DFT results

wurtzite CdS [P63mc] by PBE -> calculated widest gap near the Fermi level 1.174 eV, calculated gap between filled and empty levels 1.174 eV [measured: band gap = 2.42 eV]
trigonal Al4Ga2PAs5 [P3m1, no. 156], neutral Al vacancy (site 4 of 4), cell size N_atoms = 36 by PBEsol (remark: doubtful) -> calculated widest gap near the Fermi level 0.527 eV
tetragonal AgO [P42/mmc, no. 131], (101)-oriented surface, film 11.1 angstroms in thickness by PBEsol -> density of states within about 0.2 eV of the Fermi level 0.497 states/eV per atom
delta-SnAu [P63/mmc, no. 194], (10-10)-oriented surface, film 18.8 angstroms in thickness by PBE -> work function 4.24 eV
cubic BeCo2Ti [Fm-3m, no. 225], W-for-Ti substitution, 12.5% W-doped by PBEsol (remark: doubtful) -> density of states within about 0.4 eV of the Fermi level 0.382 states/eV per atom
hexagonal MoNbN2 [P-6m2, no. 187], (11-20)-oriented surface, film 5.9 angstroms in thickness by PW91 -> work function 3.75 eV
tetragonal ordered In0.5Ga0.5Se [P4/nbm, no. 125] by PET-OMat-S (machine-learned potential) -> formation energy -0.43 eV/atom
trigonal In3NP2 [P3m1, no. 156] by PBEsol -> formation energy 0.02 eV/atom